DFT results

## Li9Ni4Ti3O16 [R3m, no. 160]
r2SCAN+U results
maximum atomic magnetic moment μ_max: 1.45 μB
saturation magnetisation μ_0M_s: 0.21 T
unsigned degree of spin polarisation at E_F: 99 %
magnetic energy difference ΔE = E_other − E_FM (lowest-energy other order): 69.7 meV per magnetic atom

## Ba2CeO4 [Pbam, no. 55]
r²SCAN results
B_0: 94 GPa

## HSi2O3Cl [R3m, no. 160]
optB86b-vdW results
magnetization M: 0.0 Bohr magnetons per atom

## PdAs2 [Pa-3]
r²SCAN results
theoretical density: 7.77 g/cm³
energy above the convex hull of competing phases: -97 meV per atom
cohesive energy: 3.63 eV per atom
density of states at the Fermi level: 0.15 per eV per atom
measured: density 7.935 g/cm³ (pyrite, 298 K)

## Na2ReBr6 [R-3]
r2SCAN+rVV10 results
atomic volume: 28 Å³ per atom

## Pt5Te2Cl8 [C2/m, no. 12]
HSE results
theoretical lowest direct bandgap: 2.17 eV

## Cr2VWO8 [Imm2, no. 44]
r2SCAN+U results
magnetic energy difference ΔE = E_other − E_FM (lowest-energy other order): 10 meV per magnetic atom

## Sc2Zr3Co13 [P3m1]
r²SCAN results
ΔH_f: -0.2 eV per atom

## RbCoO2 [R-3m, no. 166]
GGA-PBE results
theoretical density: 5.93 g/cm³
energy above the convex hull of competing phases: 221 meV per atom
cohesive energy: 4.00 eV per atom
measured: RbCoO2 (orthorhombic, Pbca): density 4.46 g/cm³ (powder, directly measured, not X-ray density)

## KPd3Pb2 [P6/mmm, no. 191]
r²SCAN results
ΔH_f: -0.3 eV per atom

## PO2 [R3, no. 146]
r2SCAN+D4 results
theoretical density: 2.47 g/cm³
measured: PO2 (phase not stated): density 2.53 g/cm³

## KCrBr3 [C2/c, no. 15]
r²SCAN results
maximum atomic magnetic moment μ_max: 3.52 μB
saturation magnetisation μ_0M_s: 0.00 T
magnetic energy difference ΔE = E_other − E_FM (lowest-energy other order): -22 meV per magnetic atom

## Mn6Fe3Ga [I41md, no. 109]
r²SCAN results
maximum atomic magnetic moment μ_max: 3.79 μB
magnetic energy difference ΔE = E_other − E_FM (lowest-energy other order): -103.9 meV per magnetic atom

## Li5Al3V2O10 [P1, no. 1]
r2SCAN+U results
maximum atomic magnetic moment μ_max: 1.50 μB
saturation magnetisation μ_0M_s: 0.00 T
magnetic energy difference ΔE = E_other − E_FM (lowest-energy other order): -1 meV per magnetic atom

## MgH(BH4) [I-4, no. 82]
r²SCAN results
magnetization M: 0.0 Bohr magnetons per atom

## body-centered cubic Sr
r²SCAN results
ΔH_f: 0.0 eV per atom

## HgBO2 [P-1, no. 2]
HSE results
theoretical lowest direct bandgap: 3.36 eV

## SrHgBi [P63mc, no. 186]
r²SCAN results
magnetization M: 0.0 Bohr magnetons per atom

## Li2FeGaO4 [P2/m]
r2SCAN+U results
theoretical density: 4.70 g/cm³
energy above the convex hull of competing phases: 39 meV per atom

## Sr2Cu6P5 [I4/mmm, no. 139]
GGA-PBE results
atomic volume: 16 Å³ per atom
measured: volume 16.06 Å³/atom (293 K, diffraction)

## BaLuF5 [C2/c]
GGA-PBE results
magnetization M: 0.0 Bohr magnetons per atom

## AlB2-type LuB2 [P6/mmm, no. 191], non-spin-polarized
r²SCAN results
ΔH_f: -0.8 eV per atom

## CdTe [P4/nbm, no. 125]
GGA-PBE results
atomic volume: 42 Å³ per atom
measured: CdTe (F-43m): volume 34.01 Å³/atom (diffraction)

## Cs2LiPO4 [Cmc21, no. 36]
r²SCAN results
magnetization M: 0.0 Bohr magnetons per atom

## BaMgZr2S6 [P-31m, no. 162]
r2SCAN+rVV10 results
atomic volume: 27 Å³ per atom

## Y2MgS2F4 [I4mm]
r²SCAN results
atomic volume: 17 Å³ per atom

## As2P2Te [P212121, no. 19]
r²SCAN results
O2 uptake by weight in the first reaction step: 23.6 %

## ZnCrReO6 [P42nm, no. 102]
r2SCAN+rVV10 results
atomic volume: 10 Å³ per atom

## La4Mn3O12 [I4/m]
GGA-PBEsol results
ΔH_f: -2.7 eV per atom

## Ba5Al9 [R-3m]
r²SCAN results
atomic volume: 28 Å³ per atom

## Na6VBr8 [Fm-3m, no. 225]
r2SCAN+U+rVV10 results
ΔH_f: -1.7 eV per atom

## GaAlS2 [P212121, no. 19]
r²SCAN results
atomic volume: 23 Å³ per atom